Calculated properties

AM05 gives orthorhombic titanium monotelluride (#63) a V/N of 20.9 Å³/atom. In the lab, TiTe (P63/mmc) shows a volume of 20.34 Å³/atom (diffraction).